Simulation summary

compound & symmetry & system & functional & volume [Å^3/atom] & lab value \\
\hline
WMo2VS8 & Imm2 & -3.6% equibiaxial strain in (010) & r²SCAN+D3(BJ) & 17 & - \\
fcc Ir & Fm-3m & - & DFT-LDA & 14 & volume 14.15 Å³/atom (diffraction) \\
BiVTe4 & P2/m & -1.2% equibiaxial strain in (001) & DFT (PBEsol) & 28 & - \\
wurtzite CdTe & P63mc & - & PBEsol+D3 & 33 & CdTe (F-43m): volume 34.01 Å³/atom (diffraction) \\
AlScTa2O8 & P2 & at 4 GPa & DFT (PBEsol) & 11 & - \\
shandite-type Ni3Pb2Se2 & - & +1.5% equibiaxial strain in (10-10) & DFT (PBE) & 20 & unstrained Ni3Pb2Se2 (R-3m): volume 18.59 Å³/atom (diffraction) \\
Sn2PbSi5 & Cmm2 & -1% equibiaxial strain in (001) & GFN1-xTB (tight binding) & 25 & - \\
HfTa2WC4 & R3m & -2% equibiaxial strain in (0001) & MACE-MPA-0 (machine-learned potential) & 11 & - \\
ordered Cd0.5Hg0.5S & P3m1 & - & PET-OMAD-S (machine-learned potential) & 25 & - \\
PtNi2Al3 & Fmm2 & [100] axis strained uniaxially by -2.4% & DFT (PBEsol) & 13 & - \\
BaLa2V5 & P63/mmc & - & DFT (PBE) & 25 & - \\
CuAu-ordered GaP0.5As0.5 & P-4m2 & - & DFT-LDA & 21 & - \\